Within r2SCAN+rVV10, triclinic TiMo₂Te₄ (P1̄, no. 2) is found to have a mean atomic volume of 23.5 Å3/atom. Within r2SCAN+U, monoclinic VAsO₄ (P2₁/c, no. 14) is found to have a mean atomic volume of 12.4 Å3/atom. Within r2SCAN, LaHfNbO5 (Pca21) is found to have a mean atomic volume of 13.6 Å3/atom. Within r2SCAN, V2Mo5N8 (P63/mcm) (no spin) is found to have a mean atomic volume of 9.9 Å3/atom. Within r2SCAN, Sr6Ge (P-3m1) is found to have a mean atomic volume of 52.6 Å3/atom. Within r2SCAN, orthorhombic Sr₂FeAuS₄ (Pmc2₁, no. 26) is found to have a mean atomic volume of 24.0 Å3/atom. Within r2SCAN+U, hexagonal Ni₆FeO₇ (P6₃/mmc, no. 194) is found to have a mean atomic volume of 9.3 Å3/atom. Within r2SCAN+rVV10, monoclinic Mn₃RuGaSb₅ (C2/m, no. 12) is found to have a mean atomic volume of 20.7 Å3/atom. As measured, Y2S3 (P21/m) has a volume of 23.57 Å³/atom (293 K, diffraction). rhombohedral Y₂S₃ (R3̄c, no. 167) (nonmagnetic calculation) was studied in r2SCAN+rVV10, where its mean atomic volume equals 25.1 Å3/atom. monoclinic BaGa₂MoS₆ (P2₁, no. 4) was studied in r2SCAN, where its mean atomic volume equals 25.2 Å3/atom. orthorhombic MgSnSb₂ (Pna2₁, no. 33) was studied in r2SCAN+rVV10, where its mean atomic volume equals 34.4 Å3/atom. Within r2SCAN, tetragonal TiVCrC (P4/nmm, no. 129) is found to have a mean atomic volume of 11.8 Å3/atom.